FeSi-type RuSi (P213), (001) surface, 4.7 Å film; PBE; electron work function 4.60 eV
trigonal In$_{2}$SSe (P3m1, no. 156); HSE06; calculated minimum direct band gap 1.324 eV
monoclinic In$_{6}$STe$_{5}$ (Cm, no. 8); PBE+D3(BJ); mean nearest-neighbour (NN) distance of tellurium for a coordination number of 3 2.901 Å
orthorhombic AlAs$_{3}$GaIn (Pmm2, no. 25), V$_{In}^{×}$ (site 1 of 2), 24-atom supercell, referenced to the pure elements; PET-MAD-S 1.6 (machine-learned potential); E$_{f}$ 3.81 eV
hexagonal HfO$_{4}$Si (P6$_{3}$mc, no. 186), In$_{Hf}$, 16.7% In-doped; PBE; a-axis lattice constant 5.855 Å; c 9.530 Å; mean dopant–neighbour distance over the 4 closest atoms 2.018 Å; relative change in mean atomic volume 0.995 %
orthorhombic Al$_{2}$CoPt$_{2}$Ti (Amm2, no. 38), Nb$_{Ti}$, 1/6 substitution; PBE; a-axis lattice constant 3.977 Å; unit-cell parameter b 3.888 Å; c 11.15 Å; mean dopant–neighbour distance over the 12 closest atoms 2.792 Å; relative change in mean atomic volume 0.537 %
orthorhombic Au$_{2}$O$_{3}$ (Fdd2, no. 43), (010)-oriented surface, slab thickness = 9.6 Å; r2SCAN; average nearest-neighbour interatomic distance 1.976 Å; height difference between the highest and lowest nuclei in the film 8.431 Å; shortest interatomic distance 1.948 Å
monoclinic MoP$_{2}$ (C2/m, no. 12), (100)-oriented surface, slab thickness = 7.4 Å; PBEsol; average nearest-neighbour interatomic distance 2.400 Å; height difference between the highest and lowest nuclei in the film 5.583 Å; shortest interatomic distance 2.266 Å
V6HgGe (Pm-3), neutral Hg-on-Ge antisite, 32-atom cell, from the pure elements; PET-OMat-S (machine-learned potential); E$_{f}$ 2.13 eV
trigonal Ga$_{5}$InP$_{6}$ (P3m1, no. 156); r2SCAN (remark: doubtful: it includes the strain energy of another functional's geometry); ΔH$_{f}$ -0.46 eV per atom
rhombohedral LaO$_{3}$Y (R32, no. 155), La$_{Y}^{×}$, 40-atom supercell, referenced to the pure elements; r2SCAN; E$_{f}$ 0.49 eV
rhombohedral GaLaO$_{3}$ (R$\bar{3}$c, no. 167); PBEsol; average volume per atom 11.7 Å³ per atom [lab value: volume = 11.91 Å³/atom (diffraction)]